{"compound": "alpha-NiS", "space_group": "P63/mmc", "method": "GGA-PBEsol", "enthalpy of formation [eV atom⁻¹]": -0.4, "measured": "formation enthalpy = -0.481 eV/atom (NiAs type, 298 K)"}
{"compound": "MgGe2", "space_group": "R-3m, no. 166", "method": "r²SCAN", "enthalpy of formation [eV atom⁻¹]": 0.0}
{"compound": "RbPtO6Br", "space_group": "P312, no. 149", "method": "SevenNet-0 (machine-learned potential)", "enthalpy of formation [eV atom⁻¹]": -0.4}
{"compound": "BiInSb2Te6", "space_group": "Imm2, no. 44", "method": "rSCAN", "remark": "doubtful: it includes the strain energy of another functional's geometry", "enthalpy of formation [eV atom⁻¹]": -0.1}
{"compound": "Sn2Ge3", "space_group": "C2/m, no. 12", "method": "r²SCAN", "enthalpy of formation [eV atom⁻¹]": 0.0}
{"compound": "Mg2Y2Cu2As3P", "space_group": "Cm, no. 8", "method": "r²SCAN", "enthalpy of formation [eV atom⁻¹]": -1.0}
{"compound": "CsKAg2O4", "space_group": "C2, no. 5", "method": "r²SCAN", "enthalpy of formation [eV atom⁻¹]": -0.7}
{"compound": "Zr2VSi2Ge", "space_group": "Cmmm, no. 65", "method": "r²SCAN+rVV10", "enthalpy of formation [eV atom⁻¹]": -0.4}
{"compound": "AlWN3", "space_group": "P2_1/m, no. 11", "method": "MS0", "enthalpy of formation [eV atom⁻¹]": -0.5}
{"compound": "BaGa2Te4", "space_group": "P4/nbm", "method": "PBEsol+D3(BJ)", "remark": "doubtful: it includes the strain energy of another functional's geometry", "enthalpy of formation [eV atom⁻¹]": -0.7}
{"compound": "ZnIn4As4S", "space_group": "R3m, no. 160", "method": "HSE", "enthalpy of formation [eV atom⁻¹]": -0.4}
{"compound": "Hg4Ag3", "space_group": "I4/mmm", "method": "vdW-DF3-opt2", "remark": "doubtful: it includes the strain energy of another functional's geometry", "enthalpy of formation [eV atom⁻¹]": 0.1, "measured": "Hg4Ag3 (phase not stated): formation enthalpy = -1.3 kJ/mol"}
{"compound": "beta-krypton difluoride", "method": "rVV10", "enthalpy of formation [eV atom⁻¹]": -0.2, "measured": "KrF2 (solid): formation enthalpy = 18.8 kJ/mol (298 K)"}
{"compound": "RbKMgGeO4", "space_group": "I-4, no. 82", "method": "GGA-PBEsol", "enthalpy of formation [eV atom⁻¹]": -2.0}
{"compound": "TaNbC2", "space_group": "I4_1/amd, no. 141", "method": "PET-OMat-S (machine-learned potential)", "enthalpy of formation [eV atom⁻¹]": -0.6}
{"compound": "PtAl", "space_group": "P4/nmm", "method": "r²SCAN", "enthalpy of formation [eV atom⁻¹]": -1.0, "measured": "PtAl (P213): formation enthalpy = -199.9 kJ/mol (quoted from the de Boer and Pretorius compilations)"}
{"compound": "K2Ag2TiSe4", "space_group": "C222, no. 21", "method": "GGA-PBEsol", "enthalpy of formation [eV atom⁻¹]": -0.9}
{"compound": "Mg3Y3PtSi2", "space_group": "P-62m, no. 189", "method": "HSE", "remark": "doubtful: it includes the strain energy of another functional's geometry", "enthalpy of formation [eV atom⁻¹]": -0.9}
{"compound": "MgCdO2", "space_group": "Pmmn, no. 59", "method": "GGA-PBEsol", "enthalpy of formation [eV atom⁻¹]": -1.9}
{"compound": "Ta2CrRu", "space_group": "P4/mmm, no. 123", "method": "GGA-PBEsol", "enthalpy of formation [eV atom⁻¹]": -0.3}
{"compound": "Ga3AlAs4", "space_group": "P3m1", "method": "PET-OMAD-S (machine-learned potential)", "enthalpy of formation [eV atom⁻¹]": -0.3}
{"compound": "aluminum niobate", "space_group": "I-4m2, no. 119", "method": "MS2", "remark": "doubtful: it includes the strain energy of another functional's geometry", "enthalpy of formation [eV atom⁻¹]": -2.8}
{"compound": "Zr2Si3C5", "space_group": "Imm2, no. 44", "method": "HSE", "remark": "doubtful: it includes the strain energy of another functional's geometry", "enthalpy of formation [eV atom⁻¹]": -0.2}
{"compound": "NaRbTe", "space_group": "F-43m, no. 216", "method": "HSE", "enthalpy of formation [eV atom⁻¹]": -1.0}
{"compound": "BeMgSn2As4", "space_group": "I-42m, no. 121", "method": "BEEF-vdW", "enthalpy of formation [eV atom⁻¹]": -0.2}
{"compound": "YRhPdZn", "space_group": "F-43m, no. 216", "method": "optB88-vdW", "remark": "doubtful: it includes the strain energy of another functional's geometry", "enthalpy of formation [eV atom⁻¹]": -0.7}
{"compound": "InGaAlP3", "space_group": "Cmc2_1, no. 36", "method": "GGA-PBEsol", "enthalpy of formation [eV atom⁻¹]": -0.4}
{"compound": "SrMgInAl2", "space_group": "Imm2, no. 44", "method": "TPSS", "enthalpy of formation [eV atom⁻¹]": -0.2}
{"compound": "Cd3BiClI2", "space_group": "Pm, no. 6", "method": "r²SCAN+D4+SOC", "enthalpy of formation [eV atom⁻¹]": -0.6}
{"compound": "Hf3TaC4", "space_group": "P4/mmm, no. 123", "method": "WC", "enthalpy of formation [eV atom⁻¹]": -0.9}
{"compound": "LaAgInGa2", "space_group": "Imm2, no. 44", "method": "r²SCAN+SOC", "enthalpy of formation [eV atom⁻¹]": -0.5}
{"compound": "MgMoRu2", "space_group": "P4/mmm, no. 123", "method": "r²SCAN", "enthalpy of formation [eV atom⁻¹]": -0.1}